First-principles data

Compound; Symmetry; Case; Theory; Volume [Å^3/atom]; lab value
Sr6Nb2O11; P1; -; DFT-r2SCAN; 15.4; -
HeSr6Pt21Ga36; P-6; no spin; DFT-r2SCAN; 17.6; -
V3Cr3C; Fd-3m; -; DFT-r2SCAN; 11.4; -
LiCuAl2O4; I-4; -; DFT-r2SCAN; 10.5; -
Pb2O3; P2_1/c; -; DFT-r2SCAN; 15.7; volume = 15.28 Å³/atom (diffraction)
TaPd12In3; I4/mmm; -; DFT-r2SCAN; 15.8; -
K3GdI3Br3; R3; -; r²SCAN+rVV10; 41.5; -
hexagonal GdCl3; -; -; DFT-r2SCAN; 24.6; volume = 24.09 Å³/atom (diffraction)
SrCa3Ni4(SO4)8; C2; -; r²SCAN+U; 12.3; -
MnIn31Sn16Se16; P2; -; r²SCAN+rVV10; 32.3; -
Ba8Sr8Ca7SnMo8O48; F-43m; -; DFT-r2SCAN; 14.3; -
Li2TcF6; P4_2/mnm; -; r²SCAN+rVV10; 10.7; -
theta-TaN; P-6m2; -; DFT-PBEsol; 10.6; volume = 10.78 Å³/atom (diffraction)
TaNbTc2; Fm-3m; -; DFT-r2SCAN; 16.0; -
RhSnS; P21/c; -; r²SCAN+rVV10; 18.5; -
AgMgGaTe3; Cm; -; HSE06+D3; 30.2; -
WGe2; I4/mmm; -; DFT-r2SCAN; 15.1; -
zircon-type TiSiO4; -; no spin; DFT-r2SCAN; 9.7; -
MgHg12; Im-3; -; r²SCAN+rVV10; 23.8; -
Na2Pb(BO3)2; R-3; -; DFT-r2SCAN; 11.3; -
SrCu9Sn4; I4/mcm; -; DFT-r2SCAN; 16.4; -
BiInSe3; R3m; -; optB86b-vdW; 27.2; -
Ba12MnRu3O28; P1; -; DFT-r2SCAN; 15.8; -
base-centered orthorhombic (BCO) TiNi; -; -; DFT-r2SCAN; 13.5; TiNi (P21/m): volume = 13.73 Å³/atom (diffraction)